In2GaAlP4 (P-4m2) by DFT (LDA) => hole mass (harmonic mean over directions) 0.196 m_e
orthorhombic BaBr2 (Pnma) by HSE06@PBE => calculated smallest direct gap 5.339 eV
GaB5N5P (P3m1) by GFN1-xTB (tight binding) => lowest optical phonon at the zone centre (negative if imaginary) 109.0 cm⁻¹
MnFe4 (I4/mmm) by PET-OMat-S (machine-learned potential) => bulk modulus 64 GPa
Ge4WSiO8 (P2/m) by RPBE (remark: doubtful: it includes the strain energy of another functional's geometry) => formation energy -1.33 eV per atom
MgZnSi2O6 (Cm) by DFT-PBE => formation energy -2.47 eV per atom
ZrCl4 (P2/c), +1.2% shear strain between [001] and [010] by PET-MAD-S 1.6+D3(BJ) (machine-learned potential) => energy relative to the unstrained cell 0.132 meV/atom, shear stress 0.131 GPa
Sr2NbSnO6 (P4/mmm) by DFT-r2SCAN => lattice constant a 5.750 Å, lattice constant c 4.052 Å, density 5.985 g/cm³, mean distance to the nearest neighbour 2.197 Å
TiSi (Cmmm), +4.5% biaxial strain in the (010) plane by RPBE => density of states within about 0.2 eV of the Fermi level 0.520 states/eV per atom, energy relative to the unstrained cell 21.92 meV/atom, mean in-plane stress, positive in tension 3.920 GPa
SnO2 (P6422) by MACE-MPA-0+D3(BJ) (machine-learned potential) => formation energy -1.44 eV per atom [observed: SnO2 (rutile, P42/mnm): formation enthalpy -138.8 kcal/mol]
Bi8Te9 (R-3m) by rVV10 => volume 36.2 Å³ per atom [observed: volume 34.02 Å³/atom (diffraction)]
ZrSSe, freestanding sheet, +2% biaxial strain in its plane by optB86b-vdW (remark: doubtful) => ionization potential 6.14 eV
GaAl6Sb7 (I-4m2), -0.5% biaxial strain in the (001) plane by DFT-PBE => hole mass (harmonic mean over directions) 0.162 m_e
Ta4VFe5B5 (Pmmn) by DFT-PBE => volume 10.8 Å³ per atom
KAlTi2O6 (P4/mmm), on the lattice of KScTi2O6 by DFT-HSE06 => calculated band gap 2.18 eV
TaAs2 (C2/m) by DFT-PBEsol => lowest optical phonon at the zone centre (negative if imaginary) 123.4 cm⁻¹
TiGaAl (I4_1md), +3% uniaxial strain along [001] by DFT-PBEsol => lattice constant a 3.874 Å, lattice constant c 24.84 Å, density 5.152 g/cm³, mean distance to the nearest neighbour 2.694 Å, shortest distance from Ti to its first shell of neighbours 2.696 Å, longest distance from Ti to its first shell of neighbours 3.078 Å
Mn2SiB (Pmn2_1) by MACE-MPA-0 (machine-learned potential) => formation energy -0.28 eV per atom
CoPtNi2 (Pmmm) by SevenNet-l3i5 (machine-learned potential) => shear modulus (Hill average) 79.02 GPa, Young's modulus (Hill average) 212.6 GPa, Poisson's ratio (Hill average) 0.345, longitudinal speed of sound in a polycrystal 5.143 km/s, transverse speed of sound in a polycrystal 2.501 km/s, elastic Debye temperature 363.4 K
SnSi3 (P-4m2), +1.8% shear strain between [100] and [001] by GW (G0W0 from PBE) => calculated smallest direct gap 0.861 eV
AuO2 (Fd-3m) by DFT-PBE (remark: doubtful) => density of states within about 0.4 eV of the Fermi level 0.906 states/eV per atom
Ga3N2As (I-4m2), -4.5% biaxial strain in the (100) plane by DFT-PBE => density of states within about 0.2 eV of the Fermi level 0.120 states/eV per atom, energy relative to the unstrained cell 45.31 meV/atom, mean in-plane stress, positive in tension -10.55 GPa
Ru2GeSi (P21), +0.75% uniaxial strain along [010] by DFT-HSE06 (remark: doubtful: the step to a band edge, which was taken from another method's bands, may not hold here) => calculated smallest direct gap 0.707 eV [observed: unstrained RuSi0.5Ge0.5 (alloy, P213): band gap 0.2 eV (electrical transport)]
CaCdGe (P-62m) by revPBE (remark: doubtful: it includes the strain energy of another functional's geometry) => formation energy -0.41 eV per atom